When K3Y2RhO6 (C2/m, monoclinic) is calculated with r2SCAN shifted to the HSE06 gap, the n(589 nm, E ⊥ ab) is 1.90, the n (E ∥ a, λ = 589 nm) is 2.02 and the RI at 589 nm (along b) is 2.02.

When YScSe3 (R3, rhombohedral) is calculated with r2SCAN+rVV10 shifted to the HSE06 gap, the refractive index perpendicular to the c axis at 589 nm is 2.93 and the refractive index nc at 589 nm is 3.02.

We ran r2SCAN+rVV10 shifted to the HSE06 gap on Ho2SiAt2 (R-3m, rhombohedral) and found that its refractive index perpendicular to the c axis at 589 nm is 1.94 and its refractive index nc at 589 nm is 3.41.

We ran r2SCAN+rVV10 shifted to the HSE06 gap on Rb3AuS2 (R-3c, rhombohedral) and found that its refractive index perpendicular to the c axis at 589 nm is 1.86 and its refractive index nc at 589 nm is 2.19.

When C16H14MnN8 (P21/c) is calculated with r2SCAN+rVV10 shifted to the HSE06 gap, the 589 nm refractive index along an indicatrix axis inclined at 15° to a is 1.64, the RI at 589 nm (along b) is 1.72 and the RI at 589 nm (29° from the c axis) is 1.82.

We ran r2SCAN+rVV10 shifted to the HSE06 gap on Tl2MgNpS4 (P2/m) and found that its 589 nm refractive index along an indicatrix axis inclined at 38° to a is 2.87, its RI at 589 nm (along b) is 2.94 and its RI at 589 nm (21° from the c axis) is 3.04.

We ran r2SCAN shifted to the HSE06 gap on CeDyS3 (Pnma) and found that its n (E ∥ a, λ = 589 nm) is 2.68, its RI at 589 nm (along b) is 2.65 and its refractive index nc at 589 nm is 2.65.

We ran r2SCAN shifted to the HSE06 gap on K4MgH6 (P4/mnc) and found that its refractive index perpendicular to the c axis at 589 nm is 1.66 and its refractive index nc at 589 nm is 1.65.

We ran r2SCAN shifted to the HSE06 gap on RbSr2BiO5 (Immm, orthorhombic) and found that its n (E ∥ a, λ = 589 nm) is 1.94, its RI at 589 nm (along b) is 1.93 and its refractive index nc at 589 nm is 2.01.

We ran r2SCAN shifted to the HSE06 gap on CaZnSi2O6 (C2/c, monoclinic) and found that its 589 nm refractive index along an indicatrix axis inclined at 11° to a is 1.63, its RI at 589 nm (along b) is 1.65 and its RI at 589 nm (31° from the c axis) is 1.68. In the lab, it shows a refractive index of 1.72 (powder, at 589 nm, middle principal value, optical microscopy).

We ran r2SCAN shifted to the HSE06 gap on PtGeAs (Pbca, orthorhombic) and found that its n (E ∥ a, λ = 589 nm) is 4.50, its RI at 589 nm (along b) is 4.34 and its refractive index nc at 589 nm is 4.45.

We ran r2SCAN+rVV10 shifted to the HSE06 gap on LaSCl (P4/nmm, tetragonal) and found that its refractive index perpendicular to the c axis at 589 nm is 2.30 and its refractive index nc at 589 nm is 2.19.